First-principles data

Formula & Symmetry & Case & Theory & Remark & Result & experiment \\
\hline
α-ZrNCl & Pmmn & - & rVV10 & doubtful & hole mass (harmonic mean over directions) 0.701 m_e & - \\
SiP2O7 & P63/m & +2% isotropic strain within the (0001) plane & PBEsol & - & volume 12.1 Å³ per atom & unstrained SiP2O7 (P21/c): volume 11.01 Å³/atom (diffraction) \\
Ga5N2As3 & C2 & -3% biaxial strain in the (100) plane & PBEsol & - & volume 16.7 Å³ per atom & - \\
InSc3O6 & Pm & 8 GPa & GW (G₀W₀@PBEsol) & - & theoretical band gap 4.36 eV & - \\